Simulation summary

SnGe15 (space group P3m1) / GFN1-xTB (tight binding) / volume per atom: 25 Å^3/atom
cubic TiW2Al (space group #225) / MACE-MPA-0 (machine-learned potential) / volume per atom: 16 Å^3/atom
cubic Nb3Cu (space group #221) / GGA-PBEsol / volume per atom: 16 Å^3/atom
cubic BaTiO3 / GGA-PBEsol / volume per atom: 13 Å^3/atom [observed: volume = 13.61 Å³/atom (diffraction)]
orthorhombic AlGa2N3 (space group #44), pressurized to 8 GPa / GGA-PBEsol / volume per atom: 11 Å^3/atom
LiF (space group Fm-3m), +1% uniaxial strain along [001] / r²SCAN / volume per atom: 8 Å^3/atom [observed: unstrained LiF (Fm-3m): volume = 8.17 Å³/atom (diffraction)]
orthorhombic InBPAs (space group #25) / PET-OMat-S (machine-learned potential) / volume per atom: 19 Å^3/atom
rhombohedral Cd4Rh2HgSi (space group #160) / PET-OMAD-S (machine-learned potential) / volume per atom: 19 Å^3/atom